{"formula": "ReSSe", "sg": "P-6m2", "case": "on the lattice of WSSe", "xc": "PBE+D3(BJ)", "mean NN distance [Å]": 2.467, "mean distance d_avg of the 6 nearest atoms from the Re site [Å]": 2.467}
{"formula": "SnO", "case": "sheet", "xc": "DFT-PBEsol", "valence band maximum below the vacuum level [eV]": 5.43}
{"formula": "GaAlAsSb", "sg": "R3m, rhombohedral", "case": "+0.8% biaxial strain in the (0001) plane", "xc": "DFT-PBEsol", "strain component in the direction normal to (0001) [%]": -0.433}
{"formula": "Ga₂AlAs₃", "sg": "P3m1, trigonal", "case": "on the lattice of In2AlAs3", "xc": "HSE03", "calculated electronic band gap [eV]": 0.45}
{"formula": "SnSi₃O₈", "sg": "C2/m, monoclinic", "xc": "DFT (LDA)", "atomic volume [Å3/atom]": 8.7}
{"formula": "Sn₂CO₂", "sg": "I4̄m2, tetragonal", "xc": "DFT (LDA)", "remark": "doubtful: it includes the strain energy of another functional's geometry", "formation enthalpy [eV/atom]": -0.55}
{"formula": "CsLiZnF₄", "sg": "P4/mmm, tetragonal", "xc": "DFT-PBE", "formation enthalpy [eV/atom]": -2.49}
{"formula": "Hf₃Zr₂N₅", "sg": "Immm, orthorhombic", "xc": "PET-OMAD-S (machine-learned potential)", "remark": "without LO-TO splitting", "highest Γ-point phonon frequency [cm^-1]": 561}
{"formula": "SnSi₅C₆", "sg": "P3m1, trigonal", "xc": "DFT-PBEsol", "hole eff. mass (directional harmonic avg.) [m0]": 0.609, "arithmetic mean of the Voigt and Reuss shear moduli [GPa]": 157.5, "E_Hill [GPa]": 374.8, "C11 [GPa]": 428.7, "C12 [GPa]": 105.6}
{"formula": "Al₂Mo", "sg": "Fm3̄m, cubic", "xc": "DFT-PBEsol", "density ρ [g/cc]": 4.550, "mean NN distance [Å]": 2.609, "a [Å]": 6.026, "mean distance d_avg of the 8 nearest atoms from the Mo site [Å]": 2.609}
{"formula": "SnGe₃Te₄", "sg": "R3m, rhombohedral", "xc": "DFT-r2SCAN", "calculated smallest direct gap [eV]": 0.195}
{"formula": "ReMoN2O2", "sg": "Pc", "xc": "DFT-r2SCAN", "remark": "doubtful: it includes the strain energy of another functional's geometry", "formation enthalpy [eV/atom]": -0.90}
{"formula": "Sr₂TiNbO₆", "sg": "P4/mmm, tetragonal", "case": "+0.8% uniaxial strain along [100]", "xc": "MACE-MPA-0 (machine-learned potential)", "total energy per atom referenced to zero strain [meV atom⁻¹]": 0.717, "σ (uniaxial, tension positive) [GPa]": 2.184}
{"formula": "InScBN₃", "sg": "Cm, monoclinic", "xc": "DFT-PBEsol", "mean distance d_avg of the 4 nearest atoms from the Sc site [Å]": 2.070}
{"formula": "YCu₆Al₆", "sg": "Immm, orthorhombic", "xc": "DFT-r2SCAN", "remark": "doubtful: it includes the strain energy of another functional's geometry", "formation enthalpy [eV/atom]": -0.39}
{"formula": "tetragonal strontium molybdate", "case": "+2% uniaxial strain along [001]", "xc": "DFT-PBE", "total energy per atom referenced to zero strain [meV atom⁻¹]": 1.120, "σ (uniaxial, tension positive) [GPa]": 1.392}
{"formula": "boron antimonide", "case": "atomically thin sheet", "xc": "PET-OMat-S (machine-learned potential)", "formation enthalpy [eV/atom]": 0.90}
{"formula": "ferroelectric lithium tantalate", "case": "+1.5% uniaxial strain along [11-20], other dimensions held", "xc": "HSE06@PBE", "calculated smallest direct gap [eV]": 5.584, "measured": "unstrained LiTaO3 (R3c): smallest direct gap 4.9 eV (298 K)"}
{"formula": "Li₂Pt₇Pd₇", "sg": "Cm, monoclinic", "case": "-1.6% biaxial strain in the (010) plane", "xc": "DFT-PBE", "a [Å]": 9.442, "cell length b [Å]": 5.611, "c [Å]": 9.435, "density ρ [g/cc]": 14.95, "mean NN distance [Å]": 2.727, "d_min(Li–first shell) [Å]": 2.715}
{"formula": "PtCo₂NiB₄", "sg": "Pm, monoclinic", "case": "-1.5% biaxial strain in the (100) plane, other dimensions held", "xc": "PET-OMat-S (machine-learned potential)", "total energy per atom referenced to zero strain [meV atom⁻¹]": 7.392, "⟨σ_∥⟩ (tension positive) [GPa]": -9.507}
{"formula": "ZnSn₃O₄", "sg": "I4mm, tetragonal", "case": "-2% uniaxial strain along [001]", "xc": "PBE+U+D3(BJ)-ATM", "atomic volume [Å3/atom]": 16.9}
{"formula": "copper(I) sulfide", "sg": "Cmcm, orthorhombic", "xc": "DFT-PBE", "formation enthalpy [eV/atom]": -0.14, "measured": "Cu2S (α): formation enthalpy -79.5 kJ/mol (298.15 K)"}
{"formula": "6H-SiC", "sg": "P63mc", "case": "started as P63mc (form 2)", "xc": "Vashishta (force field)", "atomic volume [Å3/atom]": 10.3, "measured": "volume 10.36 Å³/atom (6-layer polytype, diffraction)"}
{"formula": "Cs₂PdI₂F₄", "sg": "C2/m, monoclinic", "xc": "DFT-PBE", "remark": "doubtful: the cell may not be fully relaxed", "a [Å]": 10.89, "c [Å]": 8.839, "density ρ [g/cc]": 4.044, "mean NN distance [Å]": 2.412, "d_min(Pd–first shell) [Å]": 1.983, "distance from palladium to the furthest atom in its first coordination sphere [Å]": 1.983}
{"formula": "SbB5N6", "sg": "P-6m2", "xc": "PBE+D3(BJ)", "formation enthalpy [eV/atom]": 0.68}
{"formula": "titanium monosilicide", "sg": "Fm3̄m, cubic", "xc": "DFT-PBE", "atomic volume [Å3/atom]": 16.5}
{"formula": "face-centered cubic palladium", "xc": "vdW-DF-C09", "DOS within ~0.2 eV of E_F [states/eV per atom]": 2.119, "average band velocity magnitude at E_F [10⁵ m/s]": 2.899, "ħω_p (directional average) [eV]": 7.369, "direction-averaged resistivity scaling figure of merit (ρ_0λ) [10⁻¹⁶ Ω m²]": 4.195, "measured": "plasma energy 6.5 eV (crystalline, Drude fit)"}
{"formula": "Ni₃Cu₃Sn₂", "sg": "Amm2, orthorhombic", "case": "+1.2% biaxial strain in the (100) plane", "xc": "RPBE", "DOS within ~0.2 eV of E_F [states/eV per atom]": 0.576}
{"formula": "Al₂PAs", "sg": "P3m1, trigonal", "xc": "DFT-HSE06", "calculated smallest direct gap [eV]": 2.686}
{"formula": "CdZnO₂", "sg": "P3m1, trigonal", "xc": "DFT-PBEsol", "lowest optical phonon frequency at Γ (imaginary shown as negative) [cm^-1]": 62.03}
{"formula": "Si5GeN8", "sg": "Pm", "xc": "DFT-PBE", "hole eff. mass (directional harmonic avg.) [m0]": 1.107}
{"formula": "Cu₄Zn₄AsP₃", "sg": "P4̄3m, cubic", "xc": "r2SCAN+rVV10", "atomic volume [Å3/atom]": 15.1}